| formula | space group | case | experimental value | theory | remark | result |
|---|---|---|---|---|---|---|
| Ga3Ge2 | No. 11 | - | - | DFT-r2SCAN | - | ρ 5.54 g/cm3; energy above the convex hull of competing phases 63 meV/atom; E_coh 3.19 eV per atom; DOS at the Fermi level 0.11 per eV per atom |
| TaNiB | No. 189 | (10-10) slab, no spin | - | DFT-r2SCAN | - | surface energy γ 3.40 J/m2 |
| Mo4CH2 | Pbam | - | - | DFT-r2SCAN | - | formation energy from the elements -0.08 eV per atom |
| Co2Mn3O8 | Pmn21 | - | - | r2SCAN+U | - | highest magnetic moment on any atom 2.58 μB; spontaneous magnetization 0.27 T; E(lowest non-FM order) − E(FM) -43 meV per magnetic atom |
| W2O5I2 | No. 15 | - | - | r2SCAN+D4 | - | incompressibility 55 GPa |
| Mn2O(AsO4) | No. 15 | - | - | DFT-r2SCAN | - | highest magnetic moment on any atom 4.12 μB; spontaneous magnetization 0.00 T; E(lowest non-FM order) − E(FM) -39 meV per magnetic atom |
| Ag2GaAlO4 | P2/c | - | - | DFT-r2SCAN | - | atomic volume 11.5 Å³/atom |
| TiSi2N4 | No. 186 | - | - | DFT-r2SCAN | - | net magnetization 0.00 Bohr magnetons per atom |
| TiPd2Zn | Fm-3m | (110) surface | - | DFT-PBEsol | - | workfunction 4.51 eV |
| ScNbCu2Al2 | No. 122 | - | - | DFT-r2SCAN | - | shear modulus 65 GPa; elastic modulus (E) 165 GPa |
| MoAsO4 | Pna21 | bands: r2scan, kelvin: 600 | - | r2SCAN+DMFT on the frontier bands at 600 K, paramagnetic | - | long-lived μ_loc (DMFT, frontier bands) 1 μB |
| SnIrO4 | P2/m | - | - | r2SCAN+rVV10 | the magnetic order is undecided | highest magnetic moment on any atom 0.23 μB; spontaneous magnetization 0.00 T; abs(P(EF)) 0.00 %; E(lowest non-FM order) − E(FM) -1 meV per magnetic atom |
| K4CdP2 | No. 166 | - | - | HSE06 under pressure (with r2SCAN's cells and pressures) | - | dE_g/d ln V of the lowest direct gap (HSE06) -2.57 eV |
| rubidium auride oxide | No. 62 | - | - | DFT-r2SCAN | - | incompressibility 14 GPa |
| AcAgAlNbO6 | No. 146 | - | - | DFT-HSE06 | - | calculated band gap 4.03 eV |
| RaSnF6 | No. 216 | - | - | DFT-r2SCAN | - | atomic volume 19.0 Å³/atom |
| MnFeO3 | R3 | - | - | DFT-r2SCAN | - | formation energy from the elements -1.87 eV per atom |
| Mg2VSe4F | Pnnm | - | - | r2SCAN+rVV10 | - | formation energy from the elements -1.37 eV per atom |
| magnesium imide | No. 164 | no spin | MgNH (P6/m): volume = 11.87 Å³/atom (300 K, diffraction) | DFT-r2SCAN | - | atomic volume 11.4 Å³/atom |
| CaFe10O16 | C2221 | - | - | r2SCAN+U | - | shear modulus 69 GPa; elastic modulus (E) 183 GPa |
| Ni2N3O3F7 | No. 8 | - | - | r2SCAN+rVV10 | - | incompressibility 64 GPa |
| Ag3BiCl7 | No. 8 | (110) slab | - | r2SCAN+rVV10 | may be polar | surface energy γ 0.22 J/m2 |
| RbNdTa2O6 | No. 51 | - | - | DFT-r2SCAN | - | formation energy from the elements -2.93 eV per atom |
| LaCoGe2 | No. 63 | - | - | DFT-r2SCAN | - | highest magnetic moment on any atom 1.05 μB; spontaneous magnetization 0.00 T; abs(P(EF)) 0.00 %; E(lowest non-FM order) − E(FM) -33 meV per magnetic atom |
| NbTeF2 | No. 123 | - | - | r2SCAN+rVV10 | - | formation energy from the elements -2.09 eV per atom |
| Sc4SiS3 | No. 139 | - | - | DFT-r2SCAN | - | atomic volume 18.4 Å³/atom |
| BaIn2Bi2 | No. 166 | - | - | r2SCAN+rVV10 | - | formation energy from the elements -0.53 eV per atom |
| Zn3Fe2GeS8 | No. 39 | - | - | DFT-r2SCAN | - | ρ 3.60 g/cm3; energy above the convex hull of competing phases 41 meV/atom; E_coh 3.61 eV per atom |
| CoPd2CuGe2 | No. 12 | double counting: fixed, bands: r2scan, kelvin: 600 | - | r2SCAN+DMFT at 600 K with a fixed double counting | - | minimum of the magnetic-ion character at the VBM and at the CBM (DMFT, 0 if gapless or if the gap is set by a wide band) 0.00 % |
| Ba5SrAuScHf2Ti2O18 | Imm2 | - | - | DFT-r2SCAN | - | atomic volume 13.6 Å³/atom |
| FeCo4SiB2 | No. 140 | (001) slab | - | DFT-r2SCAN | - | workfunction 4.94 eV |
| Ba2SrFeN3 | P21/m | - | - | DFT-r2SCAN | - | highest magnetic moment on any atom 1.70 μB; spontaneous magnetization 0.00 T; E(lowest non-FM order) − E(FM) -48 meV per magnetic atom |